Simulation summary

When trigonal In2N2NbTi3 (01-11) (P3m1, no. 156) is calculated with DFT (r2SCAN), the surface formation energy is 1.6 J/m^2.

When MgCo4(TeO3)4Br2 (C2/c) is calculated with r²SCAN+U+rVV10, the G-modulus is 24 GPa and the E is 61 GPa.

When tetragonal ordered Hf0.5Ti1.5As (I4mm, no. 107) is calculated with DFT (r2SCAN), the incompressibility is 148 GPa.

When triclinic CuGd3O6 (P-1, no. 2) is calculated with r²SCAN+U+rVV10, the ρ_calc is 7.93 g/cc and the formation energy ΔEcp relative to the most competing phases is 23 meV atom⁻¹.

When monoclinic GeNiO2 (P2_1, no. 4) is calculated with r²SCAN+U, the G-modulus is 26 GPa and the E is 68 GPa.

When MnAl3 (I4/mmm) is calculated with DFT (r2SCAN), the maximum magnetic moment on an individual atom is 2.91 Bohr magnetons, the magnetisation μ0M is 0.00 T, the Fermi-level spin polarization magnitude is 0.00 % and the energy advantage of parallel spin alignment over the best alternative arrangement is -41 meV per magnetic atom.

When cubic Cu4ErHg (F-43m, no. 216) is calculated with DFT (r2SCAN), the incompressibility is 124 GPa.

When hexagonal BNi6Si2 (P-62m, no. 189) is calculated with DFT (r2SCAN), the volume per atom is 10 Å³ per atom. Experiment gives it a volume of 10.38 Å³/atom (diffraction).

We ran r²SCAN, harmonic on monoclinic KNa3O5W (C2/m, no. 12) and found that its r2SCAN frequency of the lowest optical mode at Γ (negative values denote imaginary frequencies) is 50 cm⁻¹, its ω_max(Γ) (r2SCAN, no LO-TO splitting) is 845 cm⁻¹, its minimum r2SCAN phonon frequency at cell-doubling zone-boundary points (negative if imaginary) is 26 cm⁻¹, its max. imag. phonon freq. (r2SCAN, listed as negative, 0 if none) is 0 cm⁻¹, its ω_max (r2SCAN) is 858 cm⁻¹ and its average phonon frequency (r2SCAN) is 313 cm⁻¹.

We ran DFT (r2SCAN) on tetragonal ordered MgTe0.2S0.8 (I4/mmm, no. 139) and found that its volume per atom is 20 Å³ per atom.

We ran hybrid DFT (HSE06) on monoclinic Ag2MnSe4Si (Pc, no. 7) and found that its theoretical min. direct gap is 2.32 eV and its theoretical energy gap including spin-orbit interaction is 2.23 eV.

When V6O11 (P-1) is calculated with r²SCAN+U+rVV10, the G-modulus is 98 GPa and the E is 254 GPa.